Calculated properties

When rhombohedral AlGa₄In₂P₇ in No. 160 (at 1.5 GPa) is calculated with PET-OMAD-S (machine-learned potential), the mean atomic volume is 21.2 Å^3/atom.

We ran HSE06+D3(BJ) on triclinic C₁₂H₂₄N₂S₂ in No. 2 (at 3 GPa) (remark: doubtful: the cell isn't fully relaxed) and found that its theoretical E_g (direct) is 2.973 eV and its hole effective mass (harmonic mean over directions) is 4.224 m₀.

We ran HSE06+D3(BJ) on C4H5N3Se5 in P-1 and found that its wavenumber of the lowest-lying optical phonon at the Brillouin zone centre (negative if imaginary) is 26.43 cm-1.

We ran PBEsol on Mg2LiAlSe4 in I-42m and found that its hole effective mass (harmonic mean over directions) is 0.622 m₀, its arithmetic mean of the Voigt and Reuss shear moduli is 15.74 GPa, its modulus of elasticity (Hill average) is 42.10 GPa, its second-order elastic constant C11 is 56.54 GPa and its second-order elastic constant C12 is 33.62 GPa.

When Y2C3N6 in C2/m (+1% uniaxial strain along [010]) is calculated with r2SCAN, the strain energy per atom is 0.328 meV/atom and the uniaxial tensile stress (negative in compression) is 1.056 GPa.

When orthorhombic Al₃P₂As in No. 71 is calculated with LDA (remark: doubtful: it includes the strain energy of another functional's geometry), the E_f is -0.34 eV atom⁻¹.

When tetragonal AlScLa₂O₆ in No. 87 is calculated with PBEsol, the E_f is -3.50 eV atom⁻¹.

We ran r2SCAN on tetragonal Zn₂Rh₄TiMg in No. 119 and found that its E_f is -0.67 eV atom⁻¹.

We ran r2SCAN on monoclinic TiZrAg₂Y₂S₈ in No. 12 and found that its mean atomic volume is 22.8 Å^3/atom.

When C40 TaSi₂ (-1% uniaxial strain along [11-20]) is calculated with PBEsol, the theoretical bandgap energy is 0.00 eV. Experiment gives unstrained TaSi2 (P6222) a band gap of 0 eV (a metal, no gap).

When HfAsO4F in C2/m is calculated with HSEsol, the theoretical E_g (direct) is 6.672 eV.

We ran SevenNet-0 (machine-learned potential) on orthorhombic HgAg₂GeS₂Se₂ in No. 42 and found that its mean atomic volume is 25.8 Å^3/atom.

We ran PBEsol on tetragonal Ir₄Ta₄CaBa₃ in No. 107 and found that its DOS within ~0.4 eV of E_F is 0.841 states/eV per atom.

When monoclinic C₁₀H₈N₂ in No. 14 is calculated with LDA, the mean atomic volume is 9.2 Å^3/atom. When it is measured, the volume is 10.67 Å³/atom (100 K, diffraction).

When trigonal RuCrW₂N₄ in No. 156 is calculated with r2SCAN, the theoretical bandgap energy is 0.00 eV.

When L12 Ni₃Pt (-1% biaxial strain in the (111) plane) is calculated with WC (remark: doubtful), the magnetic moment per atom is 0.57 Bohr magnetons per atom. As measured, unstrained Ni3Pt (Cu3Au type (L1_2), ordered, Pm-3m) has a saturation moment per atom of 0.38 μB (annealed, ordered; extrapolated to 0 K).

When fct FePt is calculated with PBEsol (remark: not the ground state), the E_f is -0.18 eV atom⁻¹. Experimentally, it has a formation enthalpy of -45.9 kJ/mol (give or take 0.02).

We ran MS-PBEl on cubic Fe₃LiC in No. 221 and found that its DOS within ~0.2 eV of E_F is 0.709 states/eV per atom, its spin polarisation of the electronic states near the Fermi level is -65.79 % and its largest on-site spin moment is 1.845 μB.

We ran optPBE-vdW on hexagonal In₃Co₃Cu₂ in No. 189 and found that its magnetic moment per atom is 0.43 Bohr magnetons per atom.

When tetragonal Sc₃Cu₃SiSe₈ in No. 81 is calculated with PET-MAD-S 1.6 (machine-learned potential), the second-order elastic constant C44 is 12.60 GPa, the Poisson's ratio (Voigt–Reuss–Hill average) is 0.410, the polycrystalline longitudinal elastic wave velocity v_l is 3.716 km/s, the polycrystalline shear wave velocity is 1.453 km/s and the Θ_D (elastic) is 168.5 K.

We ran r2SCAN on palmierite-type V₂Ba₃O₈ (+0.5% uniaxial strain along [1-100]) and found that its optical absorption threshold at 10 per micron is 4.343 eV, its spectral reflectance at 589 nm is 12.89 %, its refractive index n (λ = 589 nm) is 2.120, its absorption index k at 589 nm is 0.000, its refractive index n (λ = 193 nm) is 2.136 and its absorption index k at 193 nm is 0.924.

When tetragonal Cr₃Ti₂Sc in No. 123 is calculated with SevenNet-l3i5 (machine-learned potential) (remark: not the ground state), the mean atomic volume is 15.1 Å^3/atom.

We ran PET-OMat-S (machine-learned potential) on MgBe4SSe4 in R3m and found that its wavenumber of the lowest-lying optical phonon at the Brillouin zone centre (negative if imaginary) is 44.37 cm-1.

We ran rVV10 on C11H20As2O3 in P1 and found that its mean atomic volume is 9.9 Å^3/atom.

We ran r2SCAN on tetragonal Zn₂RuTi₃ in No. 139 (I4/mmm order with 56% unlike pairs) and found that its E_f is -0.40 eV atom⁻¹.

We ran HSE06+D3 on triclinic C₆H₁₁NO₅ in No. 1 (at 1 GPa) and found that its lattice constant a is 5.326 Å, its b is 5.719 Å, its lattice constant c is 6.395 Å, its density ρ is 1.673 g/cm^3, its mean nearest-neighbour distance is 1.078 Å and its minimum first-shell coordination distance d_min of N is 1.038 Å.

We ran LDA on cubic PbAg₇ in No. 225 and found that its mean atomic volume is 17.2 Å^3/atom.

We ran r2SCAN on hexagonal GaPtZr in No. 189 and found that its DOS within ~0.2 eV of E_F is 0.235 states/eV per atom.

We ran LDA on monoclinic Nb₂NiS₄Se₂ in No. 12 (+2.4% shear strain between [001] and [010]) and found that its DOS within ~0.2 eV of E_F is 0.195 states/eV per atom.

When monoclinic C₄H₁₆Cl₄FeN₂ in No. 14 (at 1 GPa) is calculated with LDA+U, the largest on-site spin moment is 3.607 μB.

We ran r2SCAN on tetragonal Zn₂MnCaBaAs₂O₂ in No. 107 and found that its E_f is -1.57 eV atom⁻¹.

When monoclinic AlBNP in No. 12 (on the lattice of GaBNP) is calculated with MGGAC, the electron effective mass m* is 0.50 m₀.